DFT results

## Zn3Mg3S4Te2 in P3m1, no. 156
HSE results
calculated min. direct gap: 1.119 eV
hole effective mass (harmonic mean over directions): 0.435 mₑ

## Cd2Mg2CsAs3 in P4mm, no. 99
HSE results
calculated min. direct gap: 1.669 eV
modulus of rigidity (Hill average): 16.86 GPa
Hill Young's modulus EH: 42.13 GPa
relative energy vs. the P-4m2 polymorph: 6.41 meV/atom
Poisson's ratio (Voigt–Reuss–Hill average): 0.250
longitudinal sound velocity vl (polycrystalline): 3.268 km s⁻¹

## Zn3Ga2Se6 in R3
HSE results
calculated min. direct gap: 2.237 eV

## C4H6N4O3S2 in P-1, no. 2, ε_biax = -1% in the (100) plane
DD-r²SCANH results
calculated min. direct gap: 6.216 eV

## AlTlPo2 in I4/mcm, no. 140, ε_biax = +4.5% in the (001) plane
rSCAN results
calculated min. direct gap: 0.387 eV

## Cd5OTe4 in I-4m2, -3.6% uniaxial strain along [001]
HSE results
calculated min. direct gap: 1.425 eV

## AgHg2InS4 in Cm
r²SCAN results
remark: doubtful: the gap is so narrow that the bands may be crossed or inverted
calculated min. direct gap: 0.051 eV

## C6H12S2 in P-1, at 1.5 GPa
M06-SX results
calculated min. direct gap: 3.685 eV

## tetragonal GaAgS2
HSE results
calculated min. direct gap: 2.274 eV
hole effective mass (harmonic mean over directions): 0.564 mₑ
measured: band gap = 2.62 eV (298 K)

## ScAgS2O8 in C2/m
HSE results
calculated min. direct gap: 5.242 eV
median of the optical transition energies: 13.08 eV

## Zn4SSeTe2 in P-4m2, no. 115
GGA-PBEsol results
calculated min. direct gap: 0.903 eV

## C16H8N2 in P-1, no. 2
HSE06+D3(BJ) results
calculated min. direct gap: 2.202 eV

## RbLi2BrCl2 in Immm, +1.6% uniaxial strain along [010], other dimensions held
HSE results
calculated min. direct gap: 6.041 eV

## C8H4P2 in P21/c, no. 14
HSE06+D3 results
calculated min. direct gap: 2.760 eV
hole effective mass (harmonic mean over directions): 1.600 mₑ

## BaCaAg2As2 in P-3m1, +1.5% uniaxial strain along [11-20], other dimensions held
HSE results
calculated min. direct gap: 0.439 eV
energy difference ΔE with respect to the unstrained lattice: 2.765 meV/atom
σ (uniaxial, tension positive): 1.806 GPa

## HfSeHBr in R3m, no. 160
HSE06+D3(BJ) results
calculated min. direct gap: 3.036 eV

## Al4InP4As in R3m, no. 160, fixed GaAl4P4As cell
HSE results
calculated min. direct gap: 2.972 eV

## K4CuAgSbBi in Cm, +0.5% uniaxial strain along [001]
HSE results
calculated min. direct gap: 1.808 eV

## SnPb2STeSe in Cmcm, no. 63
LDA results
calculated min. direct gap: 0.164 eV

## CrF6 in R-3, no. 148, pressurized to 6 GPa
mBEEF results
calculated min. direct gap: 1.840 eV

## ULi4Cs2O6 in P-3m1, no. 164
GGA-PBEsol results
calculated min. direct gap: 2.209 eV

## Cu2SrGeS4 in I-42m, no. 121, fixed CaCu2GeS4 cell
HSE results
calculated min. direct gap: 2.762 eV
median of the optical transition energies: 6.955 eV

## InGa4AlP6 in Pmm2, +2% uniaxial strain along [001]
HSE results
calculated min. direct gap: 2.327 eV
hole effective mass (harmonic mean over directions): 0.255 mₑ
energy difference ΔE with respect to the unstrained lattice: 2.535 meV/atom
σ (uniaxial, tension positive): 2.007 GPa

## Mg2ZnSe2Te in I-4m2
GW (G0W0 from r²SCAN) results
calculated min. direct gap: 3.225 eV

## CdGeGa2O5 in P3m1, no. 156
HSE results
calculated min. direct gap: 2.417 eV

## S in P-1
HSE12s results
calculated min. direct gap: 3.361 eV

## Ga2ZnCu2S5 in Cm, no. 8, fixed Cu2ZnIn2S5 cell
HSE results
calculated min. direct gap: 1.305 eV

## KYHfTiO6 in F-43m, on the lattice of KLaHfTiO6
GW (G0W0 from PBE) results
calculated min. direct gap: 3.722 eV

## Cs2Sb2TeSe3 in P1, no. 1
r²SCAN results
calculated min. direct gap: 1.792 eV

## ZrTlAg3S4 in P-43m, no. 215, ε_biax = -0.5% in the (001) plane
HSE results
calculated min. direct gap: 3.474 eV
hole effective mass (harmonic mean over directions): 0.804 mₑ
energy difference ΔE with respect to the unstrained lattice: 0.319 meV/atom
mean biaxial stress (tension positive): -0.308 GPa

## C10H4N4S4 in P21/c, no. 14, pressurized to 6 GPa
HSE06+D3 results
calculated min. direct gap: 2.046 eV
hole effective mass (harmonic mean over directions): 0.785 mₑ
measured: C10H4N4S4 (P21/c) at ambient pressure: optical gap = 2.61 eV (powder, diffuse reflectance)

## Sn2S3Se in P3m1, +3% biaxial strain in the (0001) plane, other dimensions held
HSE06@PBE results
calculated min. direct gap: 1.837 eV